Calculated properties

Within r2SCAN+D4, Sr$_4$TeSe$_3$ in R-3m, no. 166 is found to have a directionally averaged hole effective mass (harmonic mean) of 0.571 mₑ.
V$_4$TaZr$_3$Ge$_4$ in I4mm, no. 107 was studied in DFT (PBEsol), where its c$_{33}$ equals 336.2 GPa, its c$_{44}$ equals 98.40 GPa, its Hill-averaged Poisson ratio equals 0.307, its isotropic aggregate V$_P$ equals 5.783 km s⁻¹, its transverse elastic wave velocity in the polycrystal equals 3.053 km s⁻¹ and its θ$_D$ from the mean sound velocity equals 403.3 K.
CsCl-type InRh (under biaxial strain of -3% in the (001) plane) was studied in DFT (r2SCAN), where its volume per atom equals 16.4 Å^3/atom. Experiment gives unstrained InRh (Pm-3m) a volume of 16.32 Å³/atom (diffraction).
K2NiF4-type RuBa$_2$O$_4$ in I4/mmm, no. 139 was studied in RPA@r2SCAN (remark: doubtful: it includes the strain energy of another functional's geometry), where its enthalpy of formation equals -2.23 eV per atom.
PtAgNaH$_6$ in P312, no. 149 was studied in DFT (PBEsol), where its static relative permittivity equals 15.9.
Within DFT (PBEsol), Ca2Pt3Au3Al4 in Cmmm is found to have an enthalpy of formation of -0.77 eV per atom.
Within HSE12s, HgPd$_3$ in I4/mmm, no. 139 (in the unit cell of Pd$_3$In) is found to have a lowest Γ-point phonon frequency excluding acoustic modes (imaginary reported as negative) of 120.8 cm⁻¹.
SrMgSn in Pnma was studied in PET-OMAD-S (machine-learned potential), where its incompressibility equals 36 GPa.
Within DFT (r2SCAN), InYGe$_2$O$_7$ in C2, no. 5 (+2% (001) biaxial strain, out-of-plane dimension fixed) is found to have a calculated lowest direct band-gap energy E$_{dir}$ of 3.351 eV.
Within hybrid DFT (HSE06), C11b Cr2Al in I4/mmm (+1.6% biaxial strain in the (110) plane, other dimensions held) is found to have a lowest Γ-point phonon frequency excluding acoustic modes (imaginary reported as negative) of 234.5 cm⁻¹.
Within HISS+SOC, LuZr3 in P-6m2 is found to have a volume per atom of 25.1 Å^3/atom.
PdTi$_4$ in I4/mmm, no. 139 was studied in DFT (r2SCAN), where its ρλ along the c-axis equals 15.11 10⁻¹⁶ Ω m².
Ga$_3$In$_2$P$_4$Sb in R3m, no. 160 (under biaxial strain of +0.8% in the (0001) plane) was studied in DFT (PBEsol) (remark: without LO-TO splitting), where its highest optical phonon frequency at Γ equals 357 cm⁻¹.
AgPS in Pnma (at 3 GPa) was studied in hybrid DFT (HSE06), where its maximum first-shell Ag–neighbour separation r$_{max}$ equals 2.575 Å and its relative volume change equals -4.657 %.
GaZn$_2$CuTe$_4$ in I-42m, no. 121 (under biaxial strain of +0.8% in the (100) plane) was studied in DFT (PBEsol), where its E(ε) − E(0) equals 0.746 meV/atom and its mean in-plane normal stress in the tension-positive convention equals 0.543 GPa.
AgLaBaS$_3$ in Cmcm, no. 63 (uniaxially strained by -3% along [001]) was studied in r2SCAN+SOC, where its volume per atom equals 26.0 Å^3/atom.
Within GW (G0W0 from r2SCAN), NbCuO$_3$ in C2/m, no. 12 (under biaxial strain of +1% in the (001) plane) is found to have a calculated energy band gap of 2.33 eV. As measured, unstrained NbCuO3 (C2/m) has a band gap of 1.89 eV (powder, diffuse reflectance).
Within hybrid DFT (HSE06), Pd$_2$CaAsP$_3$ in Imm2, no. 44 (under biaxial strain of -1.2% in the (001) plane) is found to have a volume per atom of 19.4 Å^3/atom.
Na2BaSiTe4 in I-42m was studied in BLYP, where its calculated energy band gap equals 1.13 eV.
LaYSc2Sb2 in Imma was studied in DFT (PBEsol), where its incompressibility equals 72 GPa.
ZnMgO$_2$ in I4$_1$/amd, no. 141 (under biaxial strain of -0.75% in the (001) plane) was studied in rigid-ion Morse (force field), where its E(ε) − E(0) equals 1.136 meV/atom and its mean in-plane normal stress in the tension-positive convention equals -2.666 GPa.
Within r2SCAN+D3(BJ), AlBP$_2$ in P-4m2, no. 115 (uniaxial ε_[110] = -1.5%, ε$_⊥$ = 0) is found to have an E(ε) − E(0) of 2.141 meV/atom and a uniaxial stress (+ tensile, − compressive) of -2.828 GPa.
AlYLi$_2$O$_4$ in I-42m, no. 121 was studied in DFT (PBEsol), where its directionally averaged hole effective mass (harmonic mean) equals 2.167 mₑ, its G$_{VRH}$ equals 50.54 GPa, its modulus of elasticity (Hill average) equals 132.2 GPa, its c$_{11}$ equals 307.8 GPa and its c$_{12}$ equals 82.08 GPa.
Within GAM, Al$_5$Mo$_3$ in Cmmm, no. 65 is found to have a calculated energy band gap of 0.00 eV.